Q: What does LDA give for BaSrPb2Sb2O [Imm2]?
A: The formation energy is -1.08 eV per atom.

Q: What does r²SCAN give for Zr5TiO6 [P-6]?
A: The formation energy is -2.87 eV per atom.

Task: estimate the RPA@r²SCAN result for InAgZr2 [Cmmm, no. 65].
Answer: formation energy -0.19 eV per atom

Task: estimate the r²SCAN result for Zn5Hg2S5Te2 [R3m, no. 160].
Answer: formation energy -0.59 eV per atom

Task: estimate the r²SCAN result for Ge3S3Se2Te [P3m1, no. 156] (remark: doubtful: it includes the strain energy of another functional's geometry).
Answer: formation energy -0.13 eV per atom

Task: estimate the HSE06 result for BiPb4Au4Sb3 [P-43m, no. 215].
Answer: formation energy -0.05 eV per atom

Task: estimate the PET-OMAD-S (machine-learned potential) result for PbB2Se2S2 [C2, no. 5].
Answer: formation energy -0.36 eV per atom

Task: estimate the MACE-MPA-0+D3(BJ) (machine-learned potential) result for NiAs-type MgSe [P63/mmc, no. 194].
Answer: formation energy -1.32 eV per atom
As measured, MgSe (Fm-3m) has a formation enthalpy of -293 kJ/mol (powder, tabulated experimental enthalpy).